| Compound | Symmetry | System | Functional | Remark | Result | experiment |
|---|---|---|---|---|---|---|
| Si2STeSe2 | Cm | - | r2SCAN+rVV10 | doubtful | hole eff. mass (directional harmonic avg.) 1.589 m0 | - |
| orthorhombic SnSi₇ | Pmm2, #25 | under 1 GPa pressure | HSE06 hybrid DFT | - | theoretical minimum direct energy gap 0.934 eV | - |
| trigonal CsRb₃K₂As₂ | P3m1, #156 | under 2 GPa pressure | r2SCAN meta-GGA | - | length of lattice vector a 5.680 Å; cell length c 10.60 Å; mass per unit volume 3.462 g/cc; mean NN distance 3.391 Å; shortest As nearest-neighbour distance 3.279 Å; maximum distance from As to its first-shell neighbors 3.743 Å | - |
| trigonal Ga₃Al₃TeSe₂S₃ | P31m, #157 | (0001)-plane biaxial strain: +2% | PET-OMat-S+D3(BJ) (machine-learned potential) | - | energy difference ΔE with respect to the unstrained lattice 6.774 meV per atom; average in-plane stress (σxx + σyy)/2 (tensile > 0) 2.205 GPa | - |
| tetragonal TiIrPt₂ | P4/mmm, #123 | - | r2SCAN meta-GGA | - | mean density of states in a window of roughly ±0.4 eV centred on EF 0.489 states/eV per atom | - |
| rhombohedral Pb₃SnS₄ | R3̄m, #166 | (0001)-plane biaxial strain: +2.4% | vdW-DF-cx | - | V/N 25.9 A^3/atom | - |
| orthorhombic YAgSe₂ | Pmm2, #25 | - | DFT (PBEsol) | - | formation energy from the elements -1.15 eV/atom | - |
| tetragonal NaCuC₂ | P4/mmm, #123 | - | SCAN | - | hole eff. mass (directional harmonic avg.) 1.609 m0 | - |
| SnGe7Si4 | P1 | -0.8% biaxial strain in the (001) plane | HISS+SOC | - | theoretical E_gap 1.01 eV | - |
| cubic Ti₃W₅ | Im3̄m, #229 | - | vdW-DF2 | without LO-TO splitting | highest Γ-point phonon frequency 261 cm^-1 | - |
| TaIr | Cmmm | - | HSE12s | - | lowest optical phonon frequency at Γ (imaginary shown as negative) 47.53 cm^-1 | - |
| BaLu2S4 | Fd-3m | - | HSE06 hybrid DFT | - | theoretical minimum direct energy gap 3.750 eV | - |
| tetragonal AgCuHgSiSe₄ | I4̄, #82 | - | DFT (PBEsol) | - | bulk modulus B0 64 GPa | - |
| CdZn3O4 | R3m | - | DFT-LDA | - | formation energy from the elements -1.47 eV/atom | - |
| Al2Se2ClBr | Cm | - | HSE06+BSE | - | Eb^exc of the direct-exciton ground state 1.051 eV; index of refraction at 589 nm (excitons included) 2.092 | - |
| tetragonal BeZnGe₂Bi₄ | I4̄, #82 | - | DFT (PBEsol) | - | mean density of states in a window of roughly ±0.2 eV centred on EF 0.107 states/eV per atom; Voigt–Reuss–Hill shear modulus 21.39 GPa; VRH Young's modulus 55.55 GPa; C11 64.48 GPa; C12 36.95 GPa; C13 35.87 GPa | - |
| Al2Se2Te | I41md | -4.5% uniaxial strain along [100], other dimensions held | r2SCAN meta-GGA | - | static dielectric constant ε0 7.7 | - |
| orthorhombic CaAuLi | Imm2, #44 | - | OFR2 | - | V/N 21.3 A^3/atom | - |
| monoclinic MgGa₂Se₂Te₂ | C2, #5 | (100)-plane biaxial strain: +1% | r2SCAN meta-GGA | - | length of lattice vector a 8.360 Å; lattice parameter b 11.34 Å; cell length c 6.002 Å; mass per unit volume 4.654 g/cc; mean NN distance 2.518 Å; shortest Mg nearest-neighbour distance 2.610 Å | - |
| tetragonal Ca₄ZnAl | P4/mmm, #123 | - | DFT (PBEsol) | - | mean density of states in a window of roughly ±0.2 eV centred on EF 0.779 states/eV per atom; direction-averaged ωp 3.938 eV; free-carrier plasma energy in the ab plane 3.859 eV; free-carrier plasma energy in the c direction 4.090 eV; direction-averaged ρλ 15.80 10⁻¹⁶ Ω m²; product of resistivity and electron mean free path in the ab plane 16.40 10⁻¹⁶ Ω m² | - |
| scheelite-type YVO4 | I41/a | - | r2SCAN+D3(BJ) | without LO-TO splitting | highest Γ-point phonon frequency 853 cm^-1 | highest zone-centre phonon 829 cm⁻¹ (Raman) |
| SnPtS2SeTe | Cm | - | r2SCAN+D3(BJ) | - | V/N 23.4 A^3/atom | - |
| tetragonal TiSnO₄ | I4₁md, #109 | - | DFT (PBEsol) | doubtful: two programs disagree under PBEsol | static dielectric constant ε0 101.3 | - |
| WSeTe | P-3m1 | - | r2SCAN+rVV10 | - | mean density of states in a window of roughly ±0.2 eV centred on EF 0.343 states/eV per atom | - |
| rhombohedral K₂InBiCl₆ | R3, #146 | shear strain of +2.25% between the [112̄0] and [0001] directions | PET-MAD-S 1.6 (machine-learned potential) | - | energy difference ΔE with respect to the unstrained lattice 0.473 meV per atom; σ_shear 0.186 GPa | - |
| trigonal Cd₂Sn₄Se₅Te | P3m1, #156 | at the lattice parameters of Pb₂Sn₄Se₅Te | HSE06 hybrid DFT | - | theoretical minimum direct energy gap 0.812 eV | - |
| rhombohedral ZnCN₂ | R3̄m, #166 | (112̄0)-plane biaxial strain: -1.6% | B3LYP | - | theoretical E_gap 3.60 eV | unstrained ZnCN2 (I-42d): band gap 4.32 eV (indirect gap) |
| orthorhombic HfV₃N₄ | Pmm2, #25 | at the lattice parameters of HfNb₃N₄ | DFT (PBEsol) | - | mean density of states in a window of roughly ±0.2 eV centred on EF 0.549 states/eV per atom; spin polarization near the Fermi level -7.49 %; largest atomic spin magnetic moment 0.402 Bohr magnetons | - |
| rhombohedral LiLa₂FeO₆ | R3̄, #148 | - | PBEsol+SOC | not the ground state | magnetic moment per atom 0.30 Bohr magnetons per atom | - |
| orthorhombic MgScNO | Pmma, #51 | - | DFT (PBEsol) | - | polycrystalline transverse sound velocity 4.299 km/s; Debye temperature from elastic wave velocities 621.0 K | - |
| tetragonal Cu₃ZnGa₂ | P4/mmm, #123 | at the lattice parameters of Ir₃ZnGa₂ | HSE06 hybrid DFT | - | mean density of states in a window of roughly ±0.2 eV centred on EF 0.188 states/eV per atom | - |
| trigonal MoCl₆ | P3̄1m, #162 | under 1 GPa pressure | HSE06+D3 | - | theoretical minimum direct energy gap 1.889 eV | - |